hybrid DFT (HSE06) gives CdRb₂Ge₄ (Imm2) a theoretical least direct gap of 1.91 eV.
phonons alone in r2SCAN, at 300 K predicts that TaBeB (P-6m2) has a mean free path of electrons at 300 K in r2SCAN of 60.7 nm.
DFT (r2SCAN) predicts that Be₂CaN₂ (P3̄m1) (temperature: 300, carriers: holes, doping: 19) has an electronic permittivity, as AMSET was given it of 5.2, a static permittivity, as AMSET was given it of 13.8, a polar phonon's effective energy of 84 meV and a longitudinal modulus, as AMSET was given it of 361 GPa.
DFT (r2SCAN) predicts that BeRh₂H₂ (I4/mmm) has an energy of formation of -0.22 eV/atom.
PET-OMAD, anharmonic (SCPH), static frequency at 300 K (on a structure that the potential relaxed and DFT didn't) gives YLiSe₂ (R3̄m) (temperature: 300) a static frequency of the lowest optical mode at Γ at 300 K by SCPH in a learned potential of 123 cm⁻¹.
r2SCAN+rVV10 gives PtCaSr (F4̄3m) a volume of 30.0 Å³/atom.
DFT (r2SCAN) gives Al₂CaO₄ (C2) a theoretical least direct gap of 5.10 eV.
DFT (r2SCAN) gives Ti₂CO (P6₃/mmc) an energy of formation of -1.94 eV/atom.
DFT (r2SCAN) predicts that BaLi₄ (I4/mmm) has an energy of formation of 0.04 eV/atom.
hybrid DFT (HSE06) gives SnPtS (R3) a theoretical least direct gap of 1.57 eV.
DFT (r2SCAN) gives Ga3AlSe4 (P3m1) a theoretical Kane energy of the transition across the least direct gap of 2.81 eV and a theoretical height of the onset of absorption above the band gap of 0.75 eV.
r2SCAN+rVV10 gives In₂CaNaSe₄ (I4̄m2) a width of the clear window above the lowest plasmon of 0.38 eV, a width of the hyperbolic range of photon energy of 0.28 eV, a chroma C* of 7, a lightness L* of 59, a redness a* of -2 and a yellowness b* of -7.
DFT (PBEsol) predicts that Ag₄TlTe₃ (P4/mmm) has an energy of formation of -0.07 eV/atom.
DFT (r2SCAN) predicts that Na₂TeO₄ (Cmmm) has a volume of 14.5 Å³/atom. As measured, Na2TeO4 (Pbcn) has a volume of 13.22 Å³/atom (diffraction).
r2SCAN+rVV10 gives CsAs₄O₆Br (P6/mmm) a theoretical band gap of 3.57 eV.
DFT (r2SCAN) gives Rh₂BeO₄ (Fd3̄m) a density of 6.92 g/cm³, an energy above competing phases of 130 meV/atom and a cohesive energy of 5.08 eV/atom.
DFT (r2SCAN) gives HfCuSi2 (P4/nmm) a net moment of 0.00 μB/atom.
r2SCAN+rVV10 gives Ca(ClO2)2 (C2/m) a lowest optical vibration of -98 cm⁻¹ and a highest vibration at Γ, with the longitudinal shift of 922 cm⁻¹.
DFT (r2SCAN) gives SrCu2Al (R-3m) a share of sunlight that a flat surface absorbs of 33 %, a plasmonic quality −ε1/ε2 at 633 nm of 0.86, a reflectance at 633 nm of 61 % and a share of daylight that a film 10 nm thick passes of 49 %.
r2SCAN+rVV10 gives BaB₂Se₆ (Cmce) a volume of 24.8 Å³/atom. As measured, BaB2Se6 (Cmce) has a volume of 24.85 Å³/atom (diffraction).
r2SCAN+rVV10 gives KAsTe2 (R-3m) a lowest optical vibration at Γ of 64 cm⁻¹ and a highest vibration at Γ, with the longitudinal shift of 194 cm⁻¹.
r2SCAN+rVV10 predicts that PbTlTe₂Cl₂ (P1̄) has a net moment of 0.00 μB/atom.
r2SCAN+rVV10 predicts that RhCuRb₂Br₆ (I4) (remark: without LO-TO splitting) has a top optical phonon of 228 cm-1.
r2SCAN+rVV10 predicts that AuCuI₂ (Cccm) has an energy of formation of 0.02 eV/atom.